Computed values

Compound; Space group; Method; Remark; E_form [eV/atom]; observed
copper dialuminide; I4/mcm, No. 140; optB86b-vdW on r2SCAN geometries; -; -0.16; formation enthalpy = -9.75 kcal/mol (298 K)
ditantalum silicide; I4/mcm, No. 140; optB88-vdW//rev-vdW-DF2; -; -0.46; formation enthalpy = -127 kJ/mol (298 K)
molybdenum mononitride; Pnma, No. 62; PBEsol on rescaled r2SCAN geometries; -; -0.61; MoN (phase not stated): formation enthalpy = -17 kcal/mol, or -0.369 eV/atom
tungsten silicide; I4/mmm, No. 139; optB86b-vdW on r2SCAN geometries; -; -0.31; formation enthalpy = -94.1 kJ/mol (298 K)
fcc rhodium monohydride; -; optB88-vdW//rev-vdW-DF2; not checked against measurements; 0.12; -
scandium carbide (Sc2C3); I-43d, No. 220; rev-vdW-DF2; "not checked against measurements; has imaginary modes"; -0.39; -
intermetallic MoZn6; Fm-3m, No. 225; RPBE//rev-vdW-DF2; not checked against measurements; -0.04; -
hexagonal tungsten monocarbide; -; RPBE//rev-vdW-DF2; not checked against measurements; -0.12; formation enthalpy = -37.7 kJ/mol (298 K)
AlB2-type scandium diboride; -; RPBE//rev-vdW-DF2; not checked against measurements; -0.82; formation enthalpy = -63.3 kcal/mol (298 K)
B-diniobium pentoxide; C2/c, No. 15; rev-vdW-DF2; "not checked against measurements; has imaginary modes"; -2.80; Nb2O5 (phase not stated): formation enthalpy = -1901.6 kJ/mol (298 K)
intermetallic Ir2Al9; P2_1/c, No. 14; optB88-vdW//rev-vdW-DF2; -; -0.56; -
C15 Al2Sc; Fd-3m, No. 227; RPBE//rev-vdW-DF2; -; -0.48; formation enthalpy = -141.6 kJ/mol, or -0.4892 eV/atom (reaction calorimetry)
TiO; P-62m; rev-vdW-DF2; not checked against measurements; -2.76; TiO (phase not stated): formation enthalpy = -518 kJ/mol, or -2.68 eV/atom (298 K)
Ru2Si; Pnma; rev-vdW-DF2; -; -0.35; -
tungsten(V) chloride; C2/m, No. 12; optB88-vdW//rev-vdW-DF2; "not checked against measurements; open d shells are described poorly without a U"; -1.09; formation enthalpy = -513 kJ/mol (298 K)
platinum(IV) fluoride; Fdd2, No. 43; RPBE//rev-vdW-DF2; "not checked against measurements; has imaginary modes"; -1.15; formation enthalpy = -681.2 kJ/mol (at 298 K, by solution calorimetry)
T1-pentamolybdenum trisilicide; -; optB88-vdW//rev-vdW-DF2; -; -0.30; formation enthalpy = -310.2 kJ/mol (tetragonal)
Nb3B2; P4/mbm; r2SCAN+rVV10//rev-vdW-DF2; not checked against measurements; -0.73; -
CsCl-type ruthenium monoaluminide; -; r2SCAN+rVV10//rev-vdW-DF2 in VASP; -; -0.70; formation enthalpy = -120 kJ/mol
C54 Al2Ru; -; rev-vdW-DF2; -; -0.69; -
epsilon-Cu15Si4; -; r2SCAN+rVV10//rev-vdW-DF2; -; -0.09; -
MnP-type IrSi; Pnma; rev-vdW-DF2 in VASP; -; -0.66; formation enthalpy = -133.89 kJ/mol
Ir2Zn11; I-43m; RPBE//rev-vdW-DF2; not checked against measurements; -0.18; -
C49 zirconium disilicide; -; optB88-vdW//rev-vdW-DF2; -; -0.58; formation enthalpy = -162 kJ/mol